First-principles data

Formula  Symmetry  System  Method  Remark  Result  observed
hexagonal diamond tin(0001) surface  P6₃/mmc  film thickness: 7.7 Å, termination: H  r2SCAN+D3(BJ)  -  electron affinity 4.51 eV  -
NbRu2Al  P4/mmm  neutral Ru vacancy, 32-atom cell  WC  -  density of states within about 0.4 eV of the Fermi level 0.377 states/eV per atom  -
GeSi₃  R-3m  substitutional gallium on the germanium site, 1 of 8 replaced  DFT (PBE)  -  substitution energy 0.52 eV  -
GaInTe₂  -  2D slab  SevenNet-0 (machine-learned potential)  -  mean in-plane Young's modulus of the sheet 33.94 N/m; energy of mixing from InTe and GaTe as such sheets 15.92 meV/atom  -
Zn2SiGeAs4  I-4  neutral Si-on-Ge antisite, 40-atom cell, from the pure elements  PBE+D3  doubtful: it includes the strain energy of another functional's geometry  formation energy -0.10 eV  -
WMo₂Hf₃N₆  P-62m  -  DFT (PBEsol)  -  volume 10.6 Å³ per atom  -
ReRuB4  P-6m2  -  revTPSS  -  density of states within about 0.4 eV of the Fermi level 0.200 states/eV per atom  -
Sn₂GeSi₃N₈  C2  neutral antisite germanium on the tin sublattice, 28 atoms per supercell  HSE03  -  calculated widest gap near the Fermi level 2.740 eV; calculated gap between filled and empty levels 2.740 eV  -
ScGe₂SbTe₅  P3m1  substitutional lead on the antimony site, 1 of 4 replaced  rev-vdW-DF2  doubtful  substitution energy -0.33 eV  -
Cd₄SSe₃  R3m  substitutional bismuth on the cadmium site (site 2 of 4), 1 of 16 replaced  DFT (PBEsol)  -  calculated widest gap near the Fermi level 0.731 eV; calculated gap between filled and empty levels 0.000 eV  -
HfZrC2  R-3m  O substituting for C, 1 in 14  DFT-LDA  -  density of states within about 0.4 eV of the Fermi level 0.161 states/eV per atom  -
In2GaAs3  P3m1  (11-20) surface, 10.7 Å film  DFT (PBE)  -  surface energy 0.45 J/m²  -
Mg3ZnTe4  P-43m  -  revPBE  doubtful: it includes the strain energy of another functional's geometry  energy of mixing from MgTe and ZnTe in the F-43m structure 17.29 meV/atom  -
Ga3SbS4  I4/mmm  (100) surface, 8.1 Å film  DFT (PBEsol)  doubtful  density of states within about 0.2 eV of the Fermi level 0.410 states/eV per atom  -
AlInO₃  P6₃/mmc  substitutional nitrogen on the oxygen site (4-fold site), 1 of 18 replaced  r2SCAN meta-GGA  -  net spin moment of the cell 1 μB; largest spin moment on one atom 0.436 μB  -
rutile tin dioxide  -  with +3% equibiaxial strain applied parallel to (001)  DFT-LDA  -  calculated widest gap near the Fermi level 0.308 eV; calculated gap between filled and empty levels 0.308 eV  unstrained SnO2 (rutile, P42/mnm): band gap = 3.8 eV (powder, UV-vis-NIR diffuse reflectance)
octalithium stannate (Li₈SnO₆)  R-3  substitutional lead on the lithium site (3-fold site), x_Pb = 12.5%  PW91  doubtful: the moment doesn't fit the electron count, so bands are partly filled on this k-mesh  net spin moment of the cell 0.676 μB; largest spin moment on one atom 0.130 μB  -
4H-tin disulfide  -  2D slab, number of layers: 3  PBE+D3(BJ)  -  cleavage energy 0.33 J/m²  -
beta-tin silicon  -  neutral silicon vacancy, 32 atoms per supercell  DFT (PBEsol)  -  mean outward shift of the defect site's first shell of neighbours 0.027 Å; largest shift of a host atom 0.104 Å  -
Heusler TiRu2Al  Fm-3m  neutral Al-on-Ru antisite, 32-atom cell, from the pure elements  r2SCAN meta-GGA  -  formation energy -0.16 eV  -
CrMo₂WN₄  P-3m1  substitutional manganese on the chromium site, 1 of 4 replaced  DFT (PBEsol)  doubtful  density of states within about 0.4 eV of the Fermi level 0.517 states/eV per atom  -
Ga₂CuAgO₄  P-6m2  neutral native gallium interstitial, 32-atom supercell, referenced to the pure elements  DFT (PBEsol)  -  formation energy 2.55 eV  -
Ge₆Se₇S₅  P1  -  MACE-MPA-0 (machine-learned potential)  doubtful: it relaxed to a cell whose proportions differ from the given one's by over 8%  shear modulus (Hill average) 6.85 GPa; Young's modulus (Hill average) 17.03 GPa; highest zone-centre vibration of the computed cell 365.2 cm⁻¹; energy of mixing from GeSe2 and GeS2 in the Fdd2 structure 3.486 meV/atom  -
Nb₃TaO₈(010) surface  Cmmm  3.5 Å thick  DFT (PBE)  -  surface energy 1.17 J/m²  -
GePb₂(100) surface  I-4m2  4.7 Å thick  r2SCAN meta-GGA  -  density of states within about 0.2 eV of the Fermi level 0.661 states/eV per atom  -
SnSi2O6  C2  -  PBE+D3(BJ)  doubtful: it includes the strain energy of another functional's geometry  formation energy -2.32 eV per atom  -
Cd₂MgSeTe₂  P3m1  substitutional bismuth on the tellurium site (next to 4 Cd), 1 of 8 replaced  DFT-LDA  doubtful: the moment doesn't fit the electron count, so bands are partly filled on this k-mesh  net spin moment of the cell 0.556 μB; largest spin moment on one atom 0.100 μB  -
Zr₄Sr₂CaBaO₁₂  Imm2  -  DFT (PBEsol)  doubtful: the cell and its end members may not have kept one structure  energy of mixing from BaSrZr2O6 and CaSrZr2O6 in the Amm2 structure 3.157 meV/atom  -
AlScBaB₂O₇  R3  -  optB88-vdW  -  energy of mixing from BaAl2B2O7 and BaSc2B2O7 in the R32 structure 3.395 meV/atom  -
Ru3Ir5  Amm2  -  optB88-vdW  -  density of states within about 0.4 eV of the Fermi level 1.020 states/eV per atom  -
cubic spinel cadmium indate  -  neutral hydrogen interstitial defect, 28-atom supercell, referenced to the pure elements  r2SCAN meta-GGA  doubtful  formation energy 0.95 eV  -
KNaSbNbO₆  F-43m  neutral antisite sodium on the niobium sublattice, 40 atoms per supercell  r2SCAN meta-GGA  doubtful: the moment doesn't fit the electron count, so bands are partly filled on this k-mesh  net spin moment of the cell 3.334 μB; largest spin moment on one atom 0.330 μB  -